DFT results

With HSE, we obtain for AlZn<sub>2</sub>CuTe<sub>4</sub> (I-4, tetragonal) a computed E<sub>g</sub> of 2.05 eV. With HSE, we obtain for KCuHfS3 (Cmcm) a computed E<sub>g</sub> of 1.64 eV. As measured, it has a band gap of 1.7 eV (powder, diffuse reflectance). With HSE, we obtain for RuSr<sub>3</sub>NaO<sub>6</sub> (R-3c, rhombohedral) a computed E<sub>g</sub> of 2.93 eV. With r2SCAN+rVV10, we obtain for Tl<sub>4</sub>SiS<sub>4</sub> (Cc, monoclinic) a computed E<sub>g</sub> of 2.14 eV. In experiments on Tl4SiS4 (phase not stated), the band gap is 2.2 eV. Calculations on Zn<sub>2</sub>TeS (R3m, rhombohedral) with DD-RSH-CAM with spin-orbit coupling yield a computed E<sub>g</sub> of 1.37 eV. In the lab, ZnS0.5Te0.5 (alloy) shows a band gap of 2.36 eV. Calculations on HgMg<sub>2</sub>S<sub>3</sub> (Fdd2, orthorhombic) with DD-r2SCANH with spin-orbit coupling yield a computed E<sub>g</sub> of 3.40 eV. Calculations on Mo<sub>5</sub>Ta<sub>6</sub>Hf (Immm, orthorhombic) with r²SCAN yield a computed E<sub>g</sub> of 0.00 eV. With HSE, we obtain for NaZnAs (P4/nmm) a computed E<sub>g</sub> of 1.15 eV. With HSE, we obtain for ZnBa<sub>2</sub>TeO<sub>6</sub> (Fm-3m, cubic) a computed E<sub>g</sub> of 2.67 eV. In the lab, ZnBa2TeO6 (12-layer polytype, R-3m) shows a band gap of 3.52 eV (powder, UV-visible absorption). Calculations on WBi<sub>2</sub>O<sub>6</sub> (Aea2, orthorhombic) with HSE yield a computed E<sub>g</sub> of 3.14 eV. Calculations on Nb3WSe2S6 (Imm2) with rev-vdW-DF2 yield a computed E<sub>g</sub> of 0.00 eV. With HSE, we obtain for Mg<sub>3</sub>Ba<sub>2</sub>F<sub>10</sub> (C2/m, monoclinic) a computed E<sub>g</sub> of 9.48 eV.